{"formula": "Na₃SeF", "sg": "Pm-3m, no. 221", "xc": "HSE06", "computed band gap [eV]": 3.33}
{"formula": "Cs₃H(SH)₂", "sg": "C2/m, no. 12", "xc": "evGW0", "computed band gap [eV]": 5.57}
{"formula": "Y₂PtAg", "sg": "Fm-3m, no. 225", "xc": "r²SCAN", "computed band gap [eV]": 0.00}
{"formula": "RbAuO2", "sg": "Cmcm", "xc": "HSE06", "computed band gap [eV]": 3.29}
{"formula": "K₂SrCu", "sg": "Cmcm, no. 63", "xc": "r²SCAN", "computed band gap [eV]": 0.00}
{"formula": "Ga₃AsO₆", "sg": "P-3, no. 147", "xc": "HSE06", "computed band gap [eV]": 5.01}
{"formula": "wurtzite-stannite copper cadmium germanium sulfide", "sg": "Pmn2₁, no. 31", "xc": "DD-r2SCANH with spin-orbit coupling", "computed band gap [eV]": 1.73, "expt.": "band gap 2.05 eV (orthorhombic wurtzite-like, quoted from earlier experiment)"}
{"formula": "SrMg₆Si₄", "sg": "R-3c, no. 167", "xc": "r²SCAN", "computed band gap [eV]": 0.00}
{"formula": "NaAuSb₂I₈", "sg": "C2/m, no. 12", "xc": "HSE06", "computed band gap [eV]": 2.00}
{"formula": "Cs₃RbAgI₃", "sg": "R-3m, no. 166", "xc": "HSE06", "computed band gap [eV]": 2.34}
{"formula": "cubic Ag2O", "sg": "Pn-3m", "xc": "HSE06", "computed band gap [eV]": 1.11, "expt.": "band gap 1.4 eV"}
{"formula": "barium azide", "sg": "C2/m, no. 12", "xc": "DD-r2SCANH with spin-orbit coupling", "computed band gap [eV]": 5.56}
{"formula": "LaAuGa", "sg": "I4₁md, no. 109", "xc": "r²SCAN", "computed band gap [eV]": 0.00}
{"formula": "Na₂MgSiSe₄", "sg": "I-42m, no. 121", "xc": "r2SCAN+rVV10", "computed band gap [eV]": 2.78}
{"formula": "Li₃BiS₃", "sg": "Pmn2₁, no. 31", "xc": "HSE06", "computed band gap [eV]": 1.35}
{"formula": "1T-Sc₂CCl₂", "xc": "GW (G0W0@r2SCAN)", "computed band gap [eV]": 1.96}
{"formula": "Th₂AlGe₂", "sg": "P4/mbm, no. 127", "xc": "PBEsol", "computed band gap [eV]": 0.00}
{"formula": "TlSe₃Cl", "sg": "P2/c, no. 13", "xc": "G0W0 with spin-orbit coupling", "computed band gap [eV]": 2.44}
{"formula": "alpha-caesium molybdate", "xc": "HSE06", "computed band gap [eV]": 6.18}
{"formula": "BaH₂S₂", "sg": "R-3m, no. 166", "xc": "r2SCAN+rVV10", "computed band gap [eV]": 3.39}
{"formula": "KSbS₂", "sg": "P2₁/c, no. 14", "case": "start: r²SCAN", "xc": "GW (G0W0@r2SCAN)", "computed band gap [eV]": 2.97, "expt.": "KSbS2 (C2/c): band gap 1.67 eV (polycrystal, 300 K, database entry flagged as not calculated)"}
{"formula": "LiBaHS", "sg": "P4/nmm, no. 129", "xc": "r²SCAN", "computed band gap [eV]": 3.41}
{"formula": "CaTi₂N₃", "sg": "P-3m1, no. 164", "xc": "r²SCAN", "computed band gap [eV]": 0.00}
{"formula": "cubic rubidium tetrahydroborate", "sg": "F-43m, no. 216", "xc": "HSE06", "computed band gap [eV]": 7.34}
{"formula": "NaSbSe₂", "sg": "Cc, no. 9", "xc": "DD-RSH-CAM with spin-orbit coupling", "computed band gap [eV]": 1.25, "expt.": "NaSbSe2 (Fm-3m): band gap 1.3 eV (298 K, approximate)"}
{"formula": "RbAlSiTe₄", "sg": "Ama2, no. 40", "xc": "DD-r2SCANH with spin-orbit coupling", "computed band gap [eV]": 2.29}
{"formula": "LaOsC", "sg": "P4/mmm, no. 123", "case": "without spin polarization", "xc": "r2SCAN+rVV10", "computed band gap [eV]": 0.00}
{"formula": "CaPb", "sg": "P4/mmm, no. 123", "xc": "r2SCAN+rVV10", "computed band gap [eV]": 0.00}
{"formula": "rubidium carbodiimide", "sg": "C2/m, no. 12", "xc": "HSE06", "computed band gap [eV]": 4.30}
{"formula": "lithium orthotantalate", "sg": "I4/mmm, no. 139", "xc": "r²SCAN", "computed band gap [eV]": 2.09, "expt.": "Li3TaO4 (alloy, Fm-3m): band gap 4.65 eV"}
{"formula": "Zr₂ZnGa₃Al₂", "sg": "I4mm, no. 107", "xc": "r²SCAN", "computed band gap [eV]": 0.00}
{"formula": "KNa", "sg": "P63/mmc", "xc": "r²SCAN", "computed band gap [eV]": 0.00}